Task: estimate the PBEsol result for orthorhombic PtBaH4 in Immm, No. 71.
Answer: volume 14 A^3/atom

Q: What does MACE-MPA-0 (machine-learned potential) give for MgYIr2Ga2 in P-3m1 (+1% biaxial strain in the (0001) plane)?
A: The volume is 18 A^3/atom.

Task: estimate the HSE06 result for Zr2PdAs3 in P-4m2.
Answer: volume 19 A^3/atom

In the lab, In2O3 (R-3c) shows a volume of 12.61 Å³/atom (diffraction).
Q: What does LC-ωPBE give for In2O3 in C2/m?
A: The volume is 12 A^3/atom.

Experimentally, unstrained Bi2O3 (Pccn) has a volume of 17.62 Å³/atom (293 K, diffraction).
Task: estimate the LDA result for epsilon-bismuth oxide in Pccn, No. 56 (-1.5% isotropic strain within the (100) plane).
Answer: volume 17 A^3/atom

In the lab, TiNi (P21/m) shows a volume of 13.73 Å³/atom (diffraction).
Q: What does TM give for B19 nitinol?
A: The volume is 13 A^3/atom.

Task: estimate the r2SCAN result for trigonal In3BN3P in P3m1, No. 156 (-2% isotropic strain within the (11-20) plane).
Answer: volume 14 A^3/atom

Task: estimate the r2SCAN result for orthorhombic Mo2CSi in Imm2, No. 44.
Answer: volume 12 A^3/atom